formula; space group; system; method; result; observed
rhombohedral InZnAuBa; R3m; -; BEEF-vdW; density of states N(E) averaged over approximately E_F ± 0.4 eV 0.658 states/eV per atom; -
rhombohedral AlTi₂C; R3m; (112̄0) face, slab thickness = 6.1 Å; DFT-HSE06; density of states N(E) averaged over approximately E_F ± 0.2 eV 0.574 states/eV per atom; -
NaLiTe; Pnma; -; DFT-HSE06; "lattice parameter a 7.682 Å; lattice parameter b 4.577 Å; c lattice constant 8.312 Å; ρ 3.580 g/cm^3; mean nearest-neighbor separation 2.918 Å; shortest nearest-neighbor distance 2.802 Å"; a = 7.74 Å (Guinier X-ray powder diffraction, on the paper's own axes)
ScNiSn; -; (100) film, about 10 Å thick, with Ge for the outermost Sn; BEEF-vdW; density of states N(E) averaged over approximately E_F ± 0.2 eV 0.607 states/eV per atom; -
monoclinic Cd₂MgSTeSe; C2/c; -; PET-OMat-S (machine-learned potential); average volume per atom 24 Å3/atom; -
tetragonal PdCo₂Fe₂; I4/mmm; (110) face, slab thickness = 7.9 Å; PET-OMat-S (machine-learned potential); surface energy γ 2.0 J/m²; -
Y2PtSi; -; (001) film, about 7 Å thick (on the ordered crystal's own axes), with Lu for the outermost Y; TM; work function φ 2.9 eV; -
triclinic Ga₂Au₈Sc; P1̄; -; v2-sregTM; density of states N(E) averaged over approximately E_F ± 0.4 eV 0.289 states/eV per atom; -